First-principles data

WZ InP, shear strain of +3% between the [11-20] and [0001] directions / GFN1-xTB (tight binding) (remark: without LO-TO splitting) / highest Γ-point phonon frequency 337 1/cm [expt.: unstrained InP (zinc blende (B3), F-43m): highest zone-centre phonon = 306.9 cm⁻¹ (confocal micro-Raman)]
CuAuRb<sub>2</sub>Te<sub>2</sub> (space group P-6m2, hexagonal) / PBE0-1/3 / calculated lowest direct bandgap 1.552 eV
Ag<sub>7</sub>Co (space group I4/mmm, tetragonal) / DFT-PBEsol (remark: not the ground state) / polycrystalline transverse sound velocity 1.937 km s⁻¹ / θ<sub>D</sub> from elastic constants 257.6 K
MoZr<sub>2</sub> (space group C2/m, monoclinic), at the lattice parameters of Ti<sub>2</sub>Mo / TASK / density of states N(E) averaged over approximately E<sub>F</sub> ± 0.2 eV 1.020 states/eV per atom / mean magnitude of the group velocity on the Fermi surface 4.871 10⁵ m/s
Sn<sub>3</sub>SiGe<sub>4</sub> (space group Cm, monoclinic), -3% uniaxial strain parallel to [001] / DFT-HSE06 / density of states N(E) averaged over approximately E<sub>F</sub> ± 0.2 eV 0.030 states/eV per atom / strain energy 6.965 meV per atom / σ (uniaxial, tension positive) -2.705 GPa
CuAu-ordered AlCuS<sub>2</sub> / rSCAN (remark: doubtful: it includes the strain energy of another functional's geometry) / E<sub>f</sub> -1.0 eV per atom
Cu<sub>3</sub>AgNi (space group Imm2, orthorhombic), (001)-plane biaxial strain: -3% / DFT-r2SCAN / d<sub>max</sub> from Ag to its first coordination shell 3.040 Å
TaMoSi3C5 (space group R3m) / DFT-PBEsol / average volume per atom 12 Å^3/atom
TiMo3 (space group Immm) / DFT-HSE06 / E<sub>f</sub> -0.1 eV per atom
Zn2InNO2 (space group Cmc21) / MACE-MPA-0 (machine-learned potential) / shear modulus (VRH average) 37.49 GPa / isotropic Young's modulus in the Voigt–Reuss–Hill (VRH) scheme 100.4 GPa / polycrystalline Poisson's ratio ν (Hill average) 0.339 / polycrystalline P-wave velocity 5.090 km s⁻¹ / polycrystalline transverse sound velocity 2.512 km s⁻¹ / θ<sub>D</sub> from elastic constants 351.9 K
RuN<sub>2</sub> (space group Pnnm, orthorhombic), 6 GPa / DFT-HSE06 / density of states N(E) averaged over approximately E<sub>F</sub> ± 0.2 eV 0.227 states/eV per atom
InWTi<sub>2</sub> (space group P4/mmm, tetragonal), +3% uniaxial strain parallel to [110] / DFT-HSE06 / average volume per atom 18 Å^3/atom
Ta<sub>6</sub>As<sub>5</sub>P (space group P-62m, hexagonal) / WC / average volume per atom 17 Å^3/atom
Mo2Sn2PtS10 (space group P-3m1) / r2SCAN+rVV10 / average volume per atom 20 Å^3/atom
Cd<sub>4</sub>HgSeTe<sub>4</sub> (space group R3m, rhombohedral), (0001)-plane biaxial strain: +1.5% / DFT-r2SCAN / strain energy 3.461 meV per atom / average in-plane stress (tensile positive) 1.074 GPa
HgNa<sub>3</sub>F<sub>6</sub> (space group R3, rhombohedral), 4 GPa / DFT-r2SCAN (remark: without LO-TO splitting) / highest Γ-point phonon frequency 437 1/cm
Ca<sub>5</sub>Sb<sub>2</sub>OTe (space group P4/mmm, tetragonal) / r2SCAN+rVV10 / effective mass of electrons 0.25 m_e
AgAl5 (space group Pmmm) / DFT-HSE06 / density of states N(E) averaged over approximately E<sub>F</sub> ± 0.2 eV 0.283 states/eV per atom
CuCsC<sub>2</sub> (space group P4/mmm, tetragonal) / DFT-r2SCAN (remark: without LO-TO splitting) / highest Γ-point phonon frequency 1984 1/cm [expt.: CuCsC2 (P42/mmc): highest zone-centre phonon = 1945 cm⁻¹ (powder, Raman)]
Ba<sub>5</sub>Sb<sub>2</sub>OTe (space group P4/mmm, tetragonal) / DFT-r2SCAN / harmonic average of the effective mass of holes over crystal directions 0.284 m_e
CuPd (space group C2/m, monoclinic) / PET-MAD-S 1.6 (machine-learned potential) (remark: without LO-TO splitting) / highest Γ-point phonon frequency 240 1/cm
Zn<sub>2</sub>Ag<sub>4</sub>ScYSr<sub>2</sub> (space group C222, orthorhombic) / PET-OMat-S (machine-learned potential) / average volume per atom 25 Å^3/atom
TiNbSi<sub>4</sub> (space group C2/m, monoclinic) / DFT-r2SCAN / density of states N(E) averaged over approximately E<sub>F</sub> ± 0.2 eV 0.439 states/eV per atom / free-carrier plasma energy averaged over all directions 5.452 eV / orientation-averaged ρλ product 11.04 10⁻¹⁶ Ω m²
YAgSeS (space group P3m1), +0.5% biaxial strain in the (0001) plane / MS-B86bl / average volume per atom 25 Å^3/atom
RbPCl3F (space group P1, triclinic), cell parameters taken from RbAsCl3F / DFT-r2SCAN / frequency of the lowest Γ-point optical mode (negative values denote imaginary frequencies) 28.97 1/cm
PdHf<sub>2</sub>N (space group R3m, rhombohedral) / DFT-HSE06 / density of states N(E) averaged over approximately E<sub>F</sub> ± 0.2 eV 0.437 states/eV per atom / mean magnitude of the group velocity on the Fermi surface 3.768 10⁵ m/s
Ga<sub>3</sub>AuMg<sub>3</sub>Ge<sub>2</sub> (space group P-62m, hexagonal) / DFT-PBEsol (remark: without LO-TO splitting) / highest Γ-point phonon frequency 220 1/cm
Ge<sub>3</sub>Ga<sub>3</sub>Sb<sub>3</sub>SeS<sub>2</sub> (space group P31m, trigonal) / rVV10 (remark: doubtful: the gap is so narrow that the bands may be inverted) / harmonic average of the effective mass of holes over crystal directions 0.232 m_e
HfO<sub>2</sub> (space group Pca2<sub>1</sub>, orthorhombic), +1% [100] uniaxial strain, lateral dimensions fixed / HSE06+BSE / E<sub>b</sub> (lowest direct exciton) 0.556 eV / BSE refractive index at 589 nm 2.245 [expt.: unstrained HfO2 (phase not stated): refractive index = 1.95 (infrared)]
Ag2CuTaTe4 (space group P-42m) / rev-vdW-DF2 / calculated E<sub>g</sub> 1.1 eV
ZnHg<sub>2</sub>Cd<sub>2</sub>S<sub>5</sub> (space group Imm2, orthorhombic) / Stillinger-Weber (force field) / shear modulus (VRH average) 29.00 GPa / isotropic Young's modulus in the Voigt–Reuss–Hill (VRH) scheme 76.27 GPa / polycrystalline Poisson's ratio ν (Hill average) 0.315 / polycrystalline P-wave velocity 4.255 km s⁻¹ / polycrystalline transverse sound velocity 2.211 km s⁻¹ / θ<sub>D</sub> from elastic constants 255.9 K
Sn<sub>3</sub>MgPb<sub>2</sub>Se<sub>6</sub> (space group C2/m, monoclinic) / DFT-PBEsol (remark: doubtful) / effective mass of electrons 0.15 m_e